First-principles data

Hf1 O9 Pb3 Ti2 [P4mm]; MACE-MPA-0 (machine-learned potential); E_f: -2.54 eV per atom
ordered Ga0.5Al1.5O3 [R3]; r2SCAN; volume per atom: 8.8 Å³ per atom
CaS [F-43m]; revPBE+D3(BJ) (remark: without LO-TO splitting); highest Γ-point phonon frequency: 270 cm⁻¹; vs experiment: CaS (Fm-3m): highest zone-centre phonon 229 cm⁻¹ (single crystal, infrared reflection)
C2 N3 Nb5 [R-3m]; PBEsol (remark: doubtful: it includes the strain energy of another functional's geometry); E_f: -1.02 eV per atom
Bi1 K1 O2 [R-3m], under 5 GPa; r2SCAN; computed Eg (direct): 2.079 eV
C1 Ge2 Si3 [P3m1]; LDA; volume per atom: 17.1 Å³ per atom
ordered In0.5Al0.5N [P3m1]; LDA (VWN); hole conductivity effective mass (directional harmonic mean): 0.384 m_e
ordered HfS0.5SeTe0.5 [P3m1], same cell size and shape as Mo2SSe2Te; LDA; computed bandgap energy: 0.00 eV
Ba2 O9 Sr1 Ti3 [Amm2]; SevenNet-l3i5 (machine-learned potential) (remark: without LO-TO splitting); highest Γ-point phonon frequency: 748 cm⁻¹
Bi1 Sb1 Se4 Sn1, sheet; PW91; computed bandgap energy: 0.54 eV
Ag1 Al1 [P-6m2]; PBEsol; average DOS within approximately ±0.2 eV of the Fermi level: 0.241 states/eV per atom; average Fermi velocity: 9.846 10⁵ m/s
ε1-Cu3Ge; PBEsol; volumetric mass density: 8.904 g/cm³; average nearest-neighbour interatomic distance: 2.563 Å; unit cell dimension a: 4.170 Å; lattice parameter b: 5.208 Å; cell length c: 4.522 Å; mean Ge-site bond distance (CN = 12): 2.591 Å; vs experiment: a = 4.2 Å (on the paper's own axes)
Al1 B6 N7 [Fmm2]; HSE06; computed bandgap energy: 4.41 eV
RuCoIr2Si8 [P4mm]; MACE-MPA-0 (machine-learned potential); bulk modulus K: 166 GPa
O4 Si1 Ti1 [F-43m]; PBE; volume per atom: 21.1 Å³ per atom
ZnAl [R-3m]; LAK; volume per atom: 15.7 Å³ per atom
Ge1 Hf1 O8 Sn2 [Pmmm]; PBEsol; volume per atom: 11.6 Å³ per atom
Bi1 Ga1 O4 [P3121]; PBE; electron band mass: 0.40 m_e
Se1 Te1 V1 [P-6m2], under biaxial strain of -1.2% in the (0001) plane; rev-vdW-DF2; volume per atom: 22.1 Å³ per atom
C1 Cr2 N1 [R-3m], spin polarization neglected; PBE; unit cell dimension a: 2.872 Å; cell length c: 14.06 Å; volumetric mass density: 6.446 g/cm³; average nearest-neighbour interatomic distance: 2.018 Å
ordered NaReAs0.5P0.5 [P4mm], under biaxial strain of +3% in the (001) plane; PW91; volume per atom: 19.7 Å³ per atom
WAl3 [I4/mmm]; PBEsol; volumetric mass density: 7.349 g/cm³; average nearest-neighbour interatomic distance: 2.697 Å; unit cell dimension a: 3.815 Å; cell length c: 8.223 Å; mean W-site bond distance (CN = 12): 2.769 Å
Se4 Si1 Ti1 [P2]; PBE; hole conductivity effective mass (directional harmonic mean): 0.797 m_e
YHfC4 [Pmmm], -1% biaxial strain in the (001) plane; PBEsol; average DOS within approximately ±0.2 eV of the Fermi level: 0.209 states/eV per atom; E_strain: 4.216 meV per atom; avg. in-plane stress (+ = tension): -6.656 GPa